Calculated properties

[GW (G0W0 from r2SCAN)] C₅H₈Te₃ [C2/c]: computed band gap = 2.22 eV
[HSE06] P₁₄SnZn [Pnma], -1.5% strain applied along the [010] axis: computed band gap = 1.84 eV [observed: unstrained P14SnZn (Pnma): band gap 1.6 eV]
[MGGAC] Ag2ZnAsSeS3 [Cm], Cm order with 67% unlike pairs: density of states within about 0.4 eV of the Fermi level = 0.268 states/eV per atom
[r2SCAN] ordered GaSb₀.₅As₀.₅ [Pmn2₁]: density = 5.236 g/cm³, mean distance to the nearest neighbour = 2.509 Å
[rSCAN] Ca2Ir3Pb [R-3m]: density of states within about 0.2 eV of the Fermi level = 0.823 states/eV per atom
[r2SCAN] PtCo3B2 [Fmm2]: density of states within about 0.2 eV of the Fermi level = 0.639 states/eV per atom, spin polarisation near the Fermi level = -59.59 %, largest spin moment on one atom = 1.484 μB
[mTASK] TiMnCoGa [F-43m], -2.4% biaxial strain in the (001) plane: net moment = 1.21 μB per atom
[HSE06] chalcopyrite ZnSnP2 [I-42d]: lattice constant a = 5.666 Å, lattice constant c = 11.34 Å, density = 4.490 g/cm³, mean distance to the nearest neighbour = 2.427 Å, shortest distance from Sn to its first shell of neighbours = 2.512 Å, longest distance from Sn to its first shell of neighbours = 2.512 Å [observed: a = 5.65, c = 11.3 Å, density 4.527 g/cm³ (chalcopyrite, X-ray)]